| formula | symmetry | case | method | calculated energy band gap [eV] | experiment |
|---|---|---|---|---|---|
| orthorhombic ordered In0.4Ga0.6Sb | Imm2 | - | LAK | 0.32 | In0.4Ga0.6Sb (alloy, F-43m): band gap 0.4 eV (polycrystal, 300 K, electrical and optical) |
| trigonal Al3NPAs | P3m1 | - | PBE | 0.00 | - |
| tetragonal ordered Mg0.5Cd0.5Te | P4/mmm | uniaxial [001] strain of -1.5%, laterally clamped | PBEsol | 0.00 | - |
| ZnSe | - | - | GW (G₀W₀@LDA) | 2.02 | band gap 2.8 eV (0 K) |
| tetragonal Ru2PtAgAl2 | P4mm | lattice parameters set to Ru2PtCuAl2 values | PBE | 0.00 | - |
| NaCl | Fm-3m | on the lattice of NaBr | PBEsol | 4.44 | unstrained NaCl (phase not stated): band gap 8.5 eV (approximate, exciton absorption not clearly separated, optical absorption) |
| monoclinic LiAg7O4 | C2/m | +3% (100) biaxial strain, out-of-plane dimension fixed | PBE0@PBE | 1.97 | - |
| tetragonal ordered KZn0.5Hg0.5Br3 | P4/mmm | pressure: 4.5 GPa | PBE | 0.00 | - |
| cubic CoAl | P213 | uniaxially strained by +1% along [001] | LDA | 0.00 | unstrained CoAl (Pm-3m): band gap 0 eV (metallic, no gap) |
| trigonal ordered InSe0.125S0.875 | P3m1 | pressure: 0.5 GPa | PBE+D3(BJ) | 0.75 | - |
| rock-salt InN | Fm-3m | - | HSE06 | 0.97 | InN (wurtzite, P63mc): band gap 0.67 eV (300 K) |
| orthorhombic Ti2Mo2CN3 | Imm2 | sheared by +2.25% between the [001] and [100] axes | r2SCAN | 0.00 | - |
| tetragonal KLaZr2O6 | I-42m | +1.2% (001) biaxial strain | HSE06@PBE | 5.50 | - |
| vacancy-ordered double perovskite Cs2SnCl6 | - | - | TPSS | 3.01 | band gap 3.9 eV (vacancy-ordered double perovskite) |
| tetragonal ordered Mg0.5Hg0.5S0.25Se0.25Te0.5 | P4mm | - | LDA | 0.00 | - |
| orthorhombic ScCuOTe | Pmm2 | +1% (001) biaxial strain | PBE | 0.00 | - |
| 2H-SnS2 | P-3m1 | -0.5% uniaxial strain along [1-100] | PBE+D3(BJ) | 1.22 | unstrained SnS2 (P-3m1): band gap 2.28 eV (single crystal, 300 K, indirect, XPS and IPES) |
| CsBe2BO3F2 | R32 | - | PBE | 5.94 | optical gap 8.23 eV (UV absorption edge) |
| orthorhombic ordered KCl0.75Br0.25 | Pmmm | +2.4% (010) biaxial strain | LDA | 4.41 | - |
| orthorhombic GeTiSe4 | Cmmm | - | LDA | 0.00 | - |
| monoclinic Cs2BiAsO4 | C2 | lattice parameters set to Cs2BiSbO4 values | HSE06 | 3.31 | - |
| Sr3HfSn2S9 | Cmmm | - | PBEsol | 0.00 | - |
| Al5InAs3P3 | P1 | +3.6% uniaxial strain along [100] | PBE0@PBE | 2.63 | - |
| trigonal ordered Cd0.5Hg0.5S0.5Te0.5 | P3m1 | +2% (0001) biaxial strain | r2SCAN+rVV10 | 0.00 | - |
| orthorhombic ordered Mg0.5Zn0.5Se0.5Te0.5 | Pmm2 | +1% (001) biaxial strain | HSE06 | 2.24 | - |
| cubic MgTi2O4 | - | pressure: 2.5 GPa | GFN1-xTB (tight binding) | 0.00 | - |
| tetragonal ordered LiMnP0.5As0.5 | P4mm | - | PBEsol | 0.00 | - |
| rhombohedral NaLi6BiO6 | R-3m | - | revPBE+D3(BJ) | 1.51 | - |
| Ga2GeSiO7 | Cm | - | HSE06@PBE | 4.23 | - |
| GaAlSb2 | Cm | - | PBE | 0.44 | - |
| trigonal LiTi3Se6 | P-3m1 | +2.4% (0001) biaxial strain | PBE+D3(BJ) | 0.00 | - |
| monoclinic ordered Hf0.5Zr0.5S2 | P2/m | - | PBE0@PBE | 2.28 | - |